{"formula": "CaCu2Ge2", "sg": "I4/mmm", "xc": "r2SCAN meta-GGA", "mean atomic volume [A^3/atom]": 17.2}
{"formula": "Cs3Y2NpTe6", "sg": "C2/m", "xc": "r2SCAN+rVV10", "mean atomic volume [A^3/atom]": 39.6}
{"formula": "Pt7Cu2", "sg": "P-31m", "xc": "r2SCAN meta-GGA", "mean atomic volume [A^3/atom]": 14.6}
{"formula": "Ca6Si2Bi", "sg": "Immm", "xc": "r2SCAN meta-GGA", "mean atomic volume [A^3/atom]": 29.9}
{"formula": "YRh3C", "sg": "Pm-3m", "xc": "r2SCAN meta-GGA", "mean atomic volume [A^3/atom]": 14.3}
{"formula": "La3Co2Ge7", "sg": "Cmmm", "xc": "r2SCAN meta-GGA", "mean atomic volume [A^3/atom]": 20.0}
{"formula": "NaTlMgBr6", "sg": "P-31c", "xc": "r2SCAN+rVV10", "mean atomic volume [A^3/atom]": 29.3}
{"formula": "LaNiRh", "sg": "P-6m2", "xc": "r2SCAN meta-GGA", "mean atomic volume [A^3/atom]": 20.2}
{"formula": "Zr5Ru6Sb", "sg": "Immm", "xc": "r2SCAN meta-GGA", "mean atomic volume [A^3/atom]": 17.1}
{"formula": "SrAcPd2", "sg": "Amm2", "xc": "r2SCAN meta-GGA", "mean atomic volume [A^3/atom]": 27.7}
{"formula": "RbRh5S8", "sg": "C2/m", "xc": "r2SCAN meta-GGA", "mean atomic volume [A^3/atom]": 18.9}
{"formula": "Y3Co2", "sg": "Cmmm", "experimental value": "Y3Co2 (Pnnm): volume = 22.86 Å³/atom (diffraction)", "xc": "r2SCAN meta-GGA", "mean atomic volume [A^3/atom]": 23.5}
{"formula": "W3Fe3N", "sg": "Fd-3m", "xc": "r2SCAN meta-GGA", "mean atomic volume [A^3/atom]": 12.3}
{"formula": "Ni2Pt3Ag", "sg": "P4/mmm", "xc": "r2SCAN meta-GGA", "mean atomic volume [A^3/atom]": 14.2}
{"formula": "C7H6Cl3NO3", "sg": "P2_12_12_1", "xc": "r2SCAN+rVV10", "mean atomic volume [A^3/atom]": 11.4}
{"formula": "Y2CoCuC", "sg": "P4/mmm", "xc": "r2SCAN meta-GGA", "mean atomic volume [A^3/atom]": 17.5}
{"formula": "La2SnCl2", "sg": "P-3m1", "xc": "r2SCAN+rVV10", "mean atomic volume [A^3/atom]": 30.5}
{"formula": "La3SbSe2", "sg": "P-3m1", "xc": "r2SCAN+rVV10", "mean atomic volume [A^3/atom]": 30.3}
{"formula": "Nb2AlB6", "sg": "P6/mmm", "xc": "r2SCAN meta-GGA", "mean atomic volume [A^3/atom]": 9.0}
{"formula": "CaAl2GeO6", "sg": "C2/c", "xc": "r2SCAN meta-GGA", "mean atomic volume [A^3/atom]": 12.2}
{"formula": "Rh5GaSn2", "sg": "Pbam", "xc": "r2SCAN meta-GGA", "mean atomic volume [A^3/atom]": 15.2}
{"formula": "Cs2CoPd3F12", "sg": "P-1", "xc": "r2SCAN+U", "mean atomic volume [A^3/atom]": 16.9}
{"formula": "Pd3Cd2In2", "sg": "R-3m", "xc": "r2SCAN meta-GGA", "mean atomic volume [A^3/atom]": 18.9}
{"formula": "BaCaMnS3", "sg": "Pnma", "xc": "r2SCAN meta-GGA", "mean atomic volume [A^3/atom]": 24.5}